| compound | symmetry | case | functional | remark | result | experiment |
|---|---|---|---|---|---|---|
| CrSb2 | Fdd2 | - | DFT (LDA) | - | density of electronic states g(E) within roughly 0.4 eV on either side of the Fermi level 0.353 states/eV per atom; maximum spin magnetic moment on a single atom 3.080 Bohr magnetons | CrSb2 (marcasite, Pnnm): ordered moment 1.94 μB (for Cr, neutron diffraction) |
| Mo1 N2 Nb1 | P-6 | under uniaxial strain of -1% in the [11-20] direction | DFT-PBEsol | - | density of electronic states g(E) within roughly 0.4 eV on either side of the Fermi level 0.526 states/eV per atom; strain energy per atom 0.905 meV atom⁻¹; applied uniaxial stress (σ > 0 for tension) -2.456 GPa | - |
| Hf1 O8 Ta1 Zr2 | P-4m2 | under biaxial strain of -2% in the (100) plane | DFT-PBEsol | doubtful | density of electronic states g(E) within roughly 0.4 eV on either side of the Fermi level 0.297 states/eV per atom | - |
| SnSi7 | P21/m | +1.6% uniaxial strain along [001] | DFT (LDA) | - | density of electronic states g(E) within roughly 0.4 eV on either side of the Fermi level 0.132 states/eV per atom; strain energy per atom 2.117 meV atom⁻¹; applied uniaxial stress (σ > 0 for tension) 2.027 GPa | - |
| Co2SiO4 | Fd-3m | +1% uniaxial strain along [001] | DFT-PBE | - | density of electronic states g(E) within roughly 0.4 eV on either side of the Fermi level 0.598 states/eV per atom; electron spin polarization in an energy window around EF -97.96 %; maximum spin magnetic moment on a single atom 2.594 Bohr magnetons; strain energy per atom 0.583 meV atom⁻¹; applied uniaxial stress (σ > 0 for tension) 2.085 GPa | unstrained Co2SiO4 (olivine, Pnma): ordered moment 3.37 μB (single crystal, for Co, 2.5 K, Co2 site (x,1/4,z), total moment, single-crystal neutron diffraction) |
| Al2 Pt1 | I4/mcm | at the lattice parameters of Al2Cu | optB86b-vdW | - | density of electronic states g(E) within roughly 0.4 eV on either side of the Fermi level 0.324 states/eV per atom | - |
| C14 ScRu2 | - | (10-10)-plane biaxial strain: +2.25%, cell clamped out of plane | DFT-PBEsol | - | density of electronic states g(E) within roughly 0.4 eV on either side of the Fermi level 1.060 states/eV per atom; strain energy per atom 20.55 meV atom⁻¹; mean in-plane stress σ∥ (positive = tensile) 9.051 GPa | - |
| C1 N5 V7 W1 | Amm2 | strained +5.4% in shear between [100] and [010] | LAK | - | density of electronic states g(E) within roughly 0.4 eV on either side of the Fermi level 0.459 states/eV per atom | - |
| C6 Si5 Ta1 | P3m1 | under biaxial strain of +3% in the (0001) plane | DFT (LDA) | - | density of electronic states g(E) within roughly 0.4 eV on either side of the Fermi level 0.174 states/eV per atom | - |
| HfMo2N3 | P-3m1 | - | DFT (LDA) | - | density of electronic states g(E) within roughly 0.4 eV on either side of the Fermi level 0.374 states/eV per atom | - |
| SnSi9C2 | Cm | -3% uniaxial strain along [010] | DFT (LDA) | - | density of electronic states g(E) within roughly 0.4 eV on either side of the Fermi level 0.163 states/eV per atom; applied uniaxial stress (σ > 0 for tension) -3.687 GPa | - |
| Nb1 O8 Ti3 | C2/m | under biaxial strain of +1.2% in the (100) plane | GFN1-xTB (tight binding) | doubtful: the average over energy may be far from the value at the Fermi level itself, and can even change the other way | density of electronic states g(E) within roughly 0.4 eV on either side of the Fermi level 0.404 states/eV per atom | - |
| N6 Ta2 Ti3 V1 | Amm2 | - | rev-vdW-DF2 | - | density of electronic states g(E) within roughly 0.4 eV on either side of the Fermi level 0.448 states/eV per atom | - |
| Hf1 O4 V1 | P21/c | - | LAK | doubtful | density of electronic states g(E) within roughly 0.4 eV on either side of the Fermi level 0.172 states/eV per atom; electron spin polarization in an energy window around EF 99.80 % | - |
| Mo2 Re1 Se8 W1 | Pmm2 | under biaxial strain of +2% in the (010) plane | GFN1-xTB (tight binding) | doubtful: it relaxed to a cell whose proportions differ from the given one's by over 8% | density of electronic states g(E) within roughly 0.4 eV on either side of the Fermi level 0.250 states/eV per atom; strain energy per atom 6.268 meV atom⁻¹; mean in-plane stress σ∥ (positive = tensile) 2.687 GPa | - |
| Fe2CoNiB4 | Pm | +3.6% shear strain between [001] and [010] | DFT-PBEsol | - | density of electronic states g(E) within roughly 0.4 eV on either side of the Fermi level 0.568 states/eV per atom; electron spin polarization in an energy window around EF -34.03 %; maximum spin magnetic moment on a single atom 0.780 Bohr magnetons; strain energy per atom 6.460 meV atom⁻¹; shear stress σs 7.507 GPa | - |